Computed values

DFT-PBEsol predicts that Zr3Co3Ge2Si in P-6 has a ρ of 7.773 g/cm³, a mean NN distance of 2.517 angstrom, a unit-cell parameter a of 6.314 angstrom, a c-axis length of 3.860 angstrom and a ⟨d⟩ from the Zr site to its 7 NNs of 2.739 angstrom.
DFT-PBE predicts that InAl2P3 in P3m1 has a compression modulus of 74 GPa.
DFT-PBEsol gives AuLi2AsSe4 in P-42m an average volume per atom of 24 Å³ per atom.
DFT (LDA) predicts that hafnium ditelluride (HfTe₂) in P3̄m1, #164 (under biaxial strain of +3.6% in the (0001) plane) has an electronic DOS in a window of about ±0.2 eV centered on the Fermi energy of 0.254 states/eV per atom and a mean carrier speed at the Fermi energy of 4.114 10⁵ m/s.
As measured, unstrained BaTiO3 (tetragonal, P4mm) has a smallest direct gap of 3.13 eV (single crystal, 298 K, from k^2 extrapolation, optical absorption edge). PBE0 predicts that tetragonal barium titanate in P4mm, #99 (+3.6% shear deformation between [110] and [001]) (remark: doubtful: the cells may differ in a second way, such as a distortion that only some of them made, so their differences needn't come from the stated change) has a theoretical smallest direct gap of 4.737 eV.
DFT-PBE gives NiCu₂Ti intermetallic in F4̄3m, #216 a ρ of 7.616 g/cm³, a mean NN distance of 2.548 angstrom, a unit-cell parameter a of 5.885 angstrom and a ⟨d⟩ from the Ni site to its 8 NNs of 2.548 angstrom.
DFT-PBEsol predicts that Zr₂CN in P4/mmm, #123 (under biaxial strain of -1.5% in the (100) plane) has a c-axis length of 4.543 angstrom, a ρ of 7.213 g/cm³, a mean NN distance of 2.272 angstrom, a smallest first-neighbour distance of carbon of 2.272 angstrom, a longest C bond length in the first coordination shell of 2.299 angstrom and a perpendicular strain ε⊥ along the (100) normal of 0.896 %.
HSE06@PBE gives a 2D sheet of bismuth phosphide (BiP) (remark: doubtful: the step to a band edge, which was taken from another method's bands, may not hold here) an ionization potential of 3.8 eV.
Experiment gives unstrained Si (4-layer polytype, P63/mmc) a highest zone-centre phonon of 516 cm⁻¹ (powder, Raman at room temperature). LAK gives hexagonal diamond silicon (under biaxial strain of +1% in the (101̄0) plane) (remark: without LO-TO splitting) an ω_max(Γ) of 517 cm^-1.
DFT (LDA) gives WSeTe in P6̄m2, #187 (remark: doubtful) a static εr of 16.
Experiment gives TiO2 (anatase, I41/amd) a smallest direct gap of 3.98 eV (experiment quoted from earlier work). WC predicts that TiO2 in P42/nmc has a theoretical smallest direct gap of 2.458 eV.
PET-MAD-S 1.6 (machine-learned potential) gives WC-type molybdenum mononitride in P6̄m2, #187 ((0001) in-plane biaxial strain of +2.4%, no out-of-plane cell relaxation) a frequency of the lowest Γ-point optical mode (negative values denote imaginary frequencies) of 286.8 cm^-1.
DFT (LDA) predicts that Al2SbAs in P-4m2 has an electron effective mass of 0.26 m0.
Experimentally, Co (cubic close-packed (fcc), nanocrystalline, Fm-3m) has an ordered moment of 1.8 μB (film, 21.6 nm, for Co, 300 K, SQUID magnetometry). DFT-PBEsol predicts that fcc cobalt (-1.5% strain applied along the [110] axis) has an electronic DOS in a window of about ±0.2 eV centered on the Fermi energy of 1.137 states/eV per atom, a mean carrier speed at the Fermi energy of 3.735 10⁵ m/s, a spin polarization near the Fermi level of -73.56 %, a maximum local spin moment of 1.608 Bohr magnetons, a strain energy of 2.709 meV/atom and a σ (uniaxial, tension positive) of -5.398 GPa.
DFT-PBEsol predicts that SnGeBi₂Te₅ in Cm, #8 has a smallest first-neighbour distance of germanium of 2.824 angstrom and a longest Ge bond length in the first coordination shell of 3.149 angstrom.
DFT-PBE predicts that HfZrMo₄N₆ (hafnium zirconium molybdenum nitride) in P3m1, #156 (under biaxial strain of +1.6% in the (0001) plane) has a perpendicular strain ε⊥ along the (0001) normal of -0.890 %.
MACE-MPA-0 (machine-learned potential) predicts that CrRh₂O₄ (chromium rhodium oxide) in Fd3̄m, #227 has an average volume per atom of 12 Å³ per atom.
DFT-PBEsol predicts that Ta₄Nb₃C₇ (tantalum niobium carbide) in R3m, #160 (under biaxial strain of -1% in the (0001) plane) has a unit-cell parameter a of 3.112 angstrom, a c-axis length of 54.29 angstrom, a ρ of 11.89 g/cm³, a mean NN distance of 2.209 angstrom, a smallest first-neighbour distance of tantalum of 2.203 angstrom and a longest Ta bond length in the first coordination shell of 2.215 angstrom.
DFT-PBEsol predicts that TiCdH₃F₃ in Pmmm, #47 (+1.2% strain applied along the [010] axis) has a theoretical electronic band gap of 0.0 eV.
MACE-MPA-0+D3(BJ) (machine-learned potential) gives InGaS₂ (indium gallium sulfide) in P6̄m2, #187 a Voigt–Reuss–Hill shear modulus of 15.99 GPa, a Hill-averaged Young's modulus of 39.35 GPa, a C11 of 83.53 GPa, a C12 of 29.10 GPa, a C13 of -3.04 GPa and a C33 of 37.00 GPa.
In experiments on MgZnO2 (alloy, P63mc), the band gap is 4.5 eV (film). DFT (LDA) gives MgZnO₂ (magnesium zinc oxide) in Cm, #8 a theoretical smallest direct gap of 2.057 eV.
DFT-r2SCAN gives TiW in Cmmm (+3% uniaxial strain along [010]) an average volume per atom of 16 Å³ per atom.
PBE+D3(BJ) gives InBNAs in Cm, #8 a ⟨d⟩ from the As site to its 2 NNs of 1.987 angstrom.
Experiment gives Sr2NiMoO6 (I4/m) an ordered moment of 1.88 μB (for Ni, at 20 K, by neutron diffraction, on a powder). PBE+U gives double perovskite strontium nickel molybdate in I4/m, #87 a maximum local spin moment of 1.790 Bohr magnetons.